DFT results

At the SevenNet-l3i5 (machine-learned potential) level, CaRuO2S (P4/mmm, #123) shows a volume per atom of 15.0 Å^3/atom.
When BaTiO3 (P4mm) at ambient pressure is measured, the highest zone-centre phonon is 519 cm⁻¹ (polycrystal, Raman). According to PET-OMat-S (machine-learned potential), tetragonal perovskite barium titanate (at 2.5 GPa) (remark: without LO-TO splitting) has a highest optical phonon frequency at Γ of 545 cm^-1.
At the PBEsol level, Hf3N2O3 (Cmcm) (-2.25% uniaxial strain along [100], other dimensions held) (remark: doubtful) shows a ΔE vs. the undeformed cell of 7.520 meV per atom.
At the PBE level, Zn5C2Te (P-62m, #189) (-1% (0001) biaxial strain) shows a calculated bandgap of 0.00 eV.
At the PBE level, In5BN3P3 (Cm, #8) shows a density of electronic states g(E) within roughly 0.4 eV on either side of the Fermi level of 0.120 states/eV per atom.
According to r2SCAN, InBAs2 (P-4m2, #115) (+3% (001) biaxial strain) has a lowest ω_opt(Γ) (< 0 if imaginary) of 87.16 cm^-1.
Experimentally, SrC2 (I4/mmm) has a = 4.11 Å and a density of 3.2 g/cm³ (tetragonal). At the PBE level, tetragonal SrC2 (I4/mmm) shows a unit-cell edge length a of 4.118 Å, a lattice parameter c of 6.806 Å, a density of 3.212 g/cm3, an average distance from each atom to its closest neighbor of 1.765 Å, a smallest first-neighbour distance of carbon of 1.262 Å and a longest C bond length in the first coordination shell of 1.262 Å.
At the PBEsol level, a 2D slab of CuNiO4 (biaxially strained in plane by +1%) shows a density of electronic states g(E) within roughly 0.2 eV on either side of the Fermi level of 0.546 states/eV per atom, a near-E_F spin polarization of 48.34 %, a largest local magnetic moment (spin contribution) of 0.272 μB, a ΔE vs. the undeformed cell of 1.697 meV per atom and an average in-plane stress (tensile positive) of 1.411 N/m.
According to PBE, Co2PtGe (Fm-3m, #225) has a calculated bandgap of 0.00 eV.
According to SevenNet-l3i5 (machine-learned potential), TlNdTe2 (R-3m, #166) has a volume per atom of 37.3 Å^3/atom.
According to MACE-MPA-0 (machine-learned potential), Ba2ZnSO6 (Fm-3m, #225) (remark: without LO-TO splitting) has a highest optical phonon frequency at Γ of 582 cm^-1.
According to PBEsol, CsCl-type LiPb has a C44 of 17.56 GPa, a Poisson's ratio (Voigt–Reuss–Hill average) of 0.339, an isotropic aggregate V_P of 2.584 km s⁻¹, a transverse sound velocity v_t of the polycrystalline aggregate of 1.276 km s⁻¹ and a Debye temperature from elastic wave velocities of 153.3 K.